First-principles data

Crystal, Symmetry, System, Theory, Remark, Result, experiment
Cr6SnGe, P-6m2, 1 + 1 superlattice, PET-OMat-S (machine-learned potential), -, Debye temperature Θ_D from the average sound velocity 426.9 K, -
TaS2, -, sheet, LDA (VWN), -, DOS within ~0.2 eV of E_F 0.793 states/eV per atom, -
Rb2Zn2AsP, No. 187, periodic 1/1 multilayer, rMS-RPBEl, -, volume 28.7 Å³ per atom, -
YGaSiGe, P4/mmm, 1 + 1 superlattice, SevenNet-0 (machine-learned potential), -, compression modulus 59 GPa, -
Ca2Ni3CuGe2, No. 156, -, HSE06, -, formation energy from the elements -0.42 eV/atom, -
ZrPdPtSiGe, No. 21, periodic 2/2 multilayer, PBEsol, -, reflectivity at 589 nm 50.08 %; real part of the complex refractive index at 589 nm 3.008; k (589 nm) 2.835; real part of the complex refractive index at 193 nm 1.853; k (193 nm) 2.076, -
MgTaPtAu, No. 123, periodic 2/2 multilayer, HSE06, doubtful: it includes the strain energy of another functional's geometry, formation energy from the elements -0.54 eV/atom, -
rock-salt InSb, Fm-3m, -, TPSS, -, volume 28.4 Å³ per atom, InSb (F-43m): volume = 33.98 Å³/atom (diffraction)
TaIrRhZn, I-4m2, -, PET-OMat-S (machine-learned potential), -, volume 15.0 Å³ per atom, -
ReGaSi, No. 129, -, PBEsol, -, volume 13.6 Å³ per atom, -
NbTiWCo, P4mm, -, PBEsol, -, volume 14.7 Å³ per atom, -
Pd2TeSeS2, No. 4, periodic 2/2 multilayer, PBEsol, -, calculated density 6.176 g/cc; avg. NN distance r_NN 2.333 Å; lattice constant a 5.627 Å; unit-cell edge length b 7.957 Å; unit-cell edge length c 5.807 Å; interaxial angle β in the conventional cell 90.24 degrees, -
MnFeIr4Co2, No. 47, periodic 1/1 multilayer, HSE06, doubtful: it includes the strain energy of another functional's geometry, formation energy from the elements -0.02 eV/atom, -
LaWN2, No. 123, -, PET-OMat-S (machine-learned potential), -, elastic constant C44 99.19 GPa; isotropic Poisson ratio (VRH) 0.213; isotropic aggregate V_P 5.722 km/s; transverse sound velocity v_t of the polycrystalline aggregate 3.454 km/s; Debye temperature Θ_D from the average sound velocity 466.4 K, -
NbMoRu2Co2, No. 164, periodic 2/2 multilayer, MACE-MPA-0 (machine-learned potential), -, compression modulus 269 GPa, -
TaVMo2Mn2Ge2, P-4m2, 1 + 1 superlattice, PBEsol, -, calculated density 10.21 g/cc; avg. NN distance r_NN 2.601 Å; lattice constant a 4.272 Å; unit-cell edge length c 6.055 Å; mean V–neighbor distance (8 nearest neighbors) 2.590 Å; mean Ta–neighbor distance (8 nearest neighbors) 2.646 Å, -